{"compound": "GeBi2Te4", "space_group": "R3m", "system": "sheet, 1 layer", "method": "LDA", "theoretical band gap [eV]": 0.40, "measured": "bulk GeBi2Te4 (R-3m): band gap = 0.23 eV"}
{"compound": "lithium silicide Li3Si2", "space_group": "P4/mbm", "method": "GGA-PBE", "theoretical band gap [eV]": 0.00}
{"compound": "chalcopyrite LiAlTe2", "method": "HSE06@PBE", "theoretical band gap [eV]": 2.98}
{"compound": "tetragonal GeO2", "method": "GGA-PBE", "theoretical band gap [eV]": 1.76, "measured": "band gap = 4.68 eV (rutile)"}
{"compound": "Sn6TeSSe10", "system": "2D sheet", "method": "HSE06@PBE", "theoretical band gap [eV]": 1.24}
{"compound": "FeVS2Te2", "space_group": "Cm", "method": "PBE+D3(BJ)", "theoretical band gap [eV]": 0.00}
{"compound": "Na3PSe4", "space_group": "P-421c", "method": "PBE0@PBE", "theoretical band gap [eV]": 2.74}
{"compound": "ordered In0.125Ga0.5Al0.375As", "space_group": "Pm", "method": "HSE", "theoretical band gap [eV]": 1.53}
{"compound": "Al3GaN4", "space_group": "P63mc", "method": "HSE06@PBE", "theoretical band gap [eV]": 4.70, "measured": "Al0.75Ga0.25N (alloy, wurtzite, P63mc): band gap = 5.25 eV (film, 300 K, deep-UV photoluminescence)"}
{"compound": "alpha-AgGaO2", "space_group": "R-3m", "system": "(10-10) surface, 5.2 Å film", "method": "LDA", "theoretical band gap [eV]": 0.00, "measured": "bulk AgGaO2 (R-3m): optical gap = 2.4 eV (powder, optical onset)"}
{"compound": "cadmium chloride CdCl2", "space_group": "R-3m", "system": "2D sheet, 5L", "method": "PBE+D3(BJ)", "theoretical band gap [eV]": 3.55, "measured": "bulk CdCl2 (R-3m): band gap = 6.4 eV (single crystal, near-normal-incidence reflectance)"}
{"compound": "3C-SiC", "space_group": "F-43m", "system": "(110) facet, H-terminated 15.4 Å slab", "method": "HSE06@PBE", "theoretical band gap [eV]": 2.61, "measured": "bulk SiC (β (cubic, diamond-type), F-43m): band gap = 2.2 eV"}
{"compound": "ordered GeS0.5Se0.25Te0.25", "space_group": "Cm", "system": "2D sheet, 1-layer", "method": "HSE06@PBE", "theoretical band gap [eV]": 1.41}
{"compound": "sphalerite (ZnS)", "method": "HSE06@PBE", "theoretical band gap [eV]": 3.42, "measured": "band gap = 3.7 eV (zincblende, 300 K)"}
{"compound": "1T-SnSe2", "system": "2D sheet, 1-layer", "method": "GGA-PBE", "theoretical band gap [eV]": 0.76, "measured": "SnSe2 (P-3m1): band gap = 1.0 eV (n-type)"}
{"compound": "ZrGeSb", "space_group": "P4/nmm", "system": "(100) facet, 5.7 Å thick layer", "method": "GGA-PBE", "theoretical band gap [eV]": 0.00}
{"compound": "3R-MoS2", "space_group": "R3m", "system": "2D sheet, 4L", "method": "HSE06@PBE", "theoretical band gap [eV]": 1.39}
{"compound": "TiO2(B)", "space_group": "C2/m", "system": "(100) surface, 17.3 Å film", "method": "GGA-PBEsol", "theoretical band gap [eV]": 2.74, "measured": "TiO2 (TiO2 (B), C2/m): band gap = 3.0 eV (n-type)"}
{"compound": "C11b NbSi2", "system": "(100) facet, 6.6 Å thick layer", "method": "r²SCAN", "theoretical band gap [eV]": 0.00, "measured": "bulk NbSi2 (phase not stated): band gap = 0 eV (metallic, no gap)"}
{"compound": "CaSiGe", "space_group": "P3m1", "method": "GGA-PBEsol", "theoretical band gap [eV]": 0.00}
{"compound": "cobalt nickel silicide CoNiSi2", "space_group": "P21", "method": "optB86b-vdW", "theoretical band gap [eV]": 0.00}
{"compound": "Na2ReI6", "space_group": "R-3", "method": "PBE0@PBE", "theoretical band gap [eV]": 2.83}
{"compound": "ordered Sc0.25Al0.75N", "space_group": "Cm", "system": "(010) facet, 6.5 Å thick layer", "method": "LDA", "theoretical band gap [eV]": 2.55}
{"compound": "ordered CdSe0.2Te0.8", "space_group": "R3m", "method": "r²SCAN", "theoretical band gap [eV]": 0.91, "measured": "CdSe0.2Te0.8 (alloy, F-43m): band gap = 1.43 eV (photoluminescence)"}